When a sheet of VTe2 is calculated with GGA-PBE, the magnetic moment is 0.34 μB/atom.
When an atomically thin sheet of AlS (in the unit cell of AlSe) is calculated with r²SCAN, the E_vac − E_CBM is 3.41 eV.
We ran GLLB-SC on monoclinic Al3B4N7 (space group #8) (P = 4 GPa) and found that its hole effective mass (harmonic mean over directions) is 1.330 m0.
We ran GGA-PBE on trigonal TaZrN2 (space group #156) (P = 4.5 GPa) and found that its a-axis length is 3.285 Å, its unit-cell parameter c is 5.963 Å, its calculated density is 8.944 g cm⁻³, its mean nearest-neighbour distance is 2.030 Å, its shortest Ta–X distance (X in the first shell) is 1.973 Å and its largest Ta–ligand distance in the first coordination shell is 2.084 Å.
When InBiNi2O6 (space group R3) is calculated with CHGNet 0.3.0 (machine-learned potential) (remark: without LO-TO splitting), the highest phonon wavenumber at q = 0 (without LO–TO splitting) is 458 1/cm.
We ran r²SCAN on tetragonal TiNi (space group #129) and found that its calculated bandgap is 0.00 eV. In the lab, TiNi (austenite, Pm-3m) shows a band gap of 0 eV (metallic, no gap).
When SrCa2Pd3O6 (space group Cmmm) is calculated with MACE-MPA-0 (machine-learned potential) (remark: without LO-TO splitting), the highest phonon wavenumber at q = 0 (without LO–TO splitting) is 579 1/cm.
We ran r²SCAN on monoclinic Si5GeN8 (space group #9) ([100] axis strained uniaxially by -2.4%) and found that its hole effective mass (harmonic mean over directions) is 1.476 m0, its E_strain is 6.736 meV per atom and its σ_uniaxial (tensile > 0) is -8.141 GPa.
When Sc3Ga2AlN6 (space group Cm) (+1.6% biaxial strain in the (100) plane) is calculated with PBEsol0, the calculated smallest direct gap is 4.035 eV.
We ran GGA-PBEsol on β-tin Si (space group I41/amd) (+2% biaxial strain in the (001) plane) (remark: without LO-TO splitting) and found that its highest phonon wavenumber at q = 0 (without LO–TO splitting) is 304 1/cm. Experimentally, unstrained Si (Fd-3m) has a highest zone-centre phonon of 520 cm⁻¹ (Raman scattering).
When tetragonal YScPb (space group #139) is calculated with GGA-PBE, the a-axis length is 4.494 Å, the unit-cell parameter c is 16.35 Å, the calculated density is 6.860 g cm⁻³, the mean nearest-neighbour distance is 3.145 Å, the shortest Y–X distance (X in the first shell) is 3.196 Å and the largest Y–ligand distance in the first coordination shell is 3.602 Å.
When Ni3Si (space group Pm-3m) (+1.2% biaxial strain in the (111) plane) is calculated with r²SCAN, the mean Fermi velocity ⟨vF⟩ is 1.700 10⁵ m/s.
When monoclinic Zn3CdSn2O8 (space group #6) ([001] axis strained uniaxially by -1.2%) is calculated with AM05, the hole effective mass (harmonic mean over directions) is 1.264 m0.
When monoclinic GeSi3O8 (space group #12) ((001) plane strained biaxially by -1.6%) is calculated with SevenNet-0 (machine-learned potential), the min. optical phonon freq. at Γ (imag. as negative) is 225.6 1/cm.
When tetragonal HfMoO5 (space group #107) is calculated with WC (remark: doubtful: it includes the strain energy of another functional's geometry), the formation energy per atom is -2.48 eV atom⁻¹.
We ran PET-OMat-S (machine-learned potential) on hexagonal close-packed Os and found that its volume is 14.4 Å³ per atom. In the lab, it shows a volume of 13.98 Å³/atom (diffraction).